First-principles data

compound, space group, case, theory, result, measured
TiHfAsP, "P6_3mc, no. 186", -, HSE06 hybrid DFT, elastic tensor component C33 258.7 GPa; elastic tensor component C44 138.3 GPa; νH 0.241; longitudinal wave velocity of the polycrystalline aggregate 5.760 km/s; shear sound speed (polycrystalline) 3.366 km/s; Debye temperature ΘD from the average sound velocity 429.8 K, -
Sn2HfO6, "P-31m, no. 162", -, DFT (PBEsol), elastic tensor component C33 234.6 GPa; elastic tensor component C44 135.4 GPa; νH 0.284; longitudinal wave velocity of the polycrystalline aggregate 6.539 km/s; shear sound speed (polycrystalline) 3.589 km/s; Debye temperature ΘD from the average sound velocity 519.4 K, -
Mg2SiTe4, "I-42m, no. 121", -, optPBE-vdW, elastic tensor component C33 28.42 GPa; elastic tensor component C44 16.57 GPa; νH 0.315; longitudinal wave velocity of the polycrystalline aggregate 3.070 km/s; shear sound speed (polycrystalline) 1.597 km/s; Debye temperature ΘD from the average sound velocity 162.3 K, -
WOCl4, I4, -, optB88-vdW, elastic tensor component C33 81.75 GPa; elastic tensor component C44 11.78 GPa; νH 0.230, -
TlKI2, "R-3m, no. 166", -, N12, elastic tensor component C33 16.94 GPa; elastic tensor component C44 9.43 GPa; νH 0.294; longitudinal wave velocity of the polycrystalline aggregate 2.078 km/s; shear sound speed (polycrystalline) 1.122 km/s; Debye temperature ΘD from the average sound velocity 105.1 K, -
In4Ti2Ca, "I4/mmm, no. 139", -, DFT (PBEsol), elastic tensor component C33 117.9 GPa; elastic tensor component C44 48.71 GPa; νH 0.260; longitudinal wave velocity of the polycrystalline aggregate 4.526 km/s; shear sound speed (polycrystalline) 2.577 km/s; Debye temperature ΘD from the average sound velocity 306.8 K, -
Nb10Si7, "P-31m, no. 162", -, DFT (PBEsol), elastic tensor component C33 368.9 GPa; elastic tensor component C44 101.0 GPa; νH 0.256; longitudinal wave velocity of the polycrystalline aggregate 7.146 km/s; shear sound speed (polycrystalline) 4.092 km/s; Debye temperature ΘD from the average sound velocity 540.5 K, -
AlNi12Sb3, "P4/mmm, no. 123", on the lattice of Ni12AlAs3, DFT (PBEsol), elastic tensor component C33 402.4 GPa; elastic tensor component C44 143.9 GPa; νH 0.322; longitudinal wave velocity of the polycrystalline aggregate 6.640 km/s; shear sound speed (polycrystalline) 3.402 km/s; Debye temperature ΘD from the average sound velocity 509.8 K, -
SnPt2Ca5, "I4/mcm, no. 140", -, DFT (PBEsol), elastic tensor component C33 55.08 GPa; elastic tensor component C44 24.76 GPa; νH 0.291; longitudinal wave velocity of the polycrystalline aggregate 3.595 km/s; shear sound speed (polycrystalline) 1.951 km/s; Debye temperature ΘD from the average sound velocity 216.7 K, -
Au2NiPd3, "P4/mmm, no. 123", -, DFT (PBEsol), elastic tensor component C33 224.7 GPa; elastic tensor component C44 85.57 GPa; maximum atom-resolved spin moment 0.848 Bohr magnetons; νH 0.373; longitudinal wave velocity of the polycrystalline aggregate 4.281 km/s; shear sound speed (polycrystalline) 1.927 km/s, -
WLiNaO4, "I-4, no. 82", -, DFT (PBEsol), elastic tensor component C33 36.93 GPa; elastic tensor component C44 10.65 GPa; νH 0.379; longitudinal wave velocity of the polycrystalline aggregate 3.198 km/s; shear sound speed (polycrystalline) 1.413 km/s; Debye temperature ΘD from the average sound velocity 187.4 K, -
Al5RhTa, "P4/mmm, no. 123", on the lattice of ZrRhAl5, r2SCAN meta-GGA, elastic tensor component C33 201.8 GPa; elastic tensor component C44 66.12 GPa; νH 0.270; longitudinal wave velocity of the polycrystalline aggregate 5.765 km/s; shear sound speed (polycrystalline) 3.237 km/s; Debye temperature ΘD from the average sound velocity 418.7 K, -
Zn3STe2, "P3m1, no. 156", -, DFT (PBEsol), elastic tensor component C33 112.1 GPa; elastic tensor component C44 20.62 GPa; νH 0.306; longitudinal wave velocity of the polycrystalline aggregate 4.072 km/s; shear sound speed (polycrystalline) 2.151 km/s; Debye temperature ΘD from the average sound velocity 244.9 K, -
KHI2, "R-3m, no. 166", -, HSE06 hybrid DFT, elastic tensor component C33 17.33 GPa; elastic tensor component C44 0.96 GPa; νH 0.419; longitudinal wave velocity of the polycrystalline aggregate 1.864 km/s; direction-averaged hole mass mh (harmonic mean) 1.017 m_e, -
InAg2Sc3, "P4/mmm, no. 123", -, BEEF-vdW, elastic tensor component C33 86.88 GPa; elastic tensor component C44 49.48 GPa; νH 0.312; longitudinal wave velocity of the polycrystalline aggregate 4.299 km/s; shear sound speed (polycrystalline) 2.248 km/s; Debye temperature ΘD from the average sound velocity 269.5 K, -
In2Zn2S2Se3, "P-3m1, no. 164", -, rev-vdW-DF2, elastic tensor component C33 57.71 GPa; elastic tensor component C44 10.83 GPa; νH 0.305, -
BeRbAs, "P6_3/mmc, no. 194", on the lattice of RbBeP, HSE06 hybrid DFT, elastic tensor component C33 95.65 GPa; elastic tensor component C44 21.14 GPa; νH 0.242; longitudinal wave velocity of the polycrystalline aggregate 5.022 km/s; shear sound speed (polycrystalline) 2.931 km/s; Debye temperature ΘD from the average sound velocity 343.6 K, -
InCd2NaSe4, "I-42m, no. 121", on the lattice of AgCd2InSe4, DFT (PBEsol), elastic tensor component C33 59.29 GPa; elastic tensor component C44 9.75 GPa; νH 0.431; longitudinal wave velocity of the polycrystalline aggregate 3.479 km/s; shear sound speed (polycrystalline) 1.208 km/s; Debye temperature ΘD from the average sound velocity 135.0 K, -
TlInF6, "R-3, no. 148", -, r2SCAN meta-GGA, elastic tensor component C33 68.42 GPa; elastic tensor component C44 34.67 GPa; νH 0.229; longitudinal wave velocity of the polycrystalline aggregate 2.888 km/s; shear sound speed (polycrystalline) 1.712 km/s; Debye temperature ΘD from the average sound velocity 228.9 K, -
Cs2Cd2AsBi, "P4mm, no. 99", -, DFT-LDA, elastic tensor component C33 39.93 GPa; elastic tensor component C44 7.76 GPa; νH 0.286; longitudinal wave velocity of the polycrystalline aggregate 2.596 km/s; shear sound speed (polycrystalline) 1.421 km/s; Debye temperature ΘD from the average sound velocity 149.4 K, -
La5BaSe8, "I-4, no. 82", on the lattice of BaLa5S8, r2SCAN meta-GGA, elastic tensor component C33 188.1 GPa; elastic tensor component C44 40.98 GPa; νH 0.300; longitudinal wave velocity of the polycrystalline aggregate 4.832 km/s; shear sound speed (polycrystalline) 2.582 km/s; Debye temperature ΘD from the average sound velocity 294.4 K, -
hexagonal WC, -, -, HISS, elastic tensor component C33 1151 GPa; elastic tensor component C44 364.1 GPa; νH 0.195; longitudinal wave velocity of the polycrystalline aggregate 7.553 km/s; shear sound speed (polycrystalline) 4.649 km/s; Debye temperature ΘD from the average sound velocity 705.0 K, "C33 = 972 GPa (single crystal), C44 = 328 GPa (single crystal, ultrasonic pulse-echo), Poisson's ratio = 0.22 (298 K), longitudinal speed of sound = 6.9 km/s, transverse speed of sound = 4.4 km/s (ceramic, 98.5% dense, sound velocity measurement), Debye temperature = 493 K (calorimetric)"
Ir2MoTiY, "I-4m2, no. 119", -, HSE06 hybrid DFT, elastic tensor component C33 272.2 GPa; elastic tensor component C44 57.09 GPa; νH 0.345; longitudinal wave velocity of the polycrystalline aggregate 4.994 km/s; shear sound speed (polycrystalline) 2.428 km/s; Debye temperature ΘD from the average sound velocity 304.3 K, -
LaHAt2, R3m, on the lattice of LaFAt2, rev-vdW-DF2, elastic tensor component C33 19.87 GPa; elastic tensor component C44 5.13 GPa; νH 0.225, -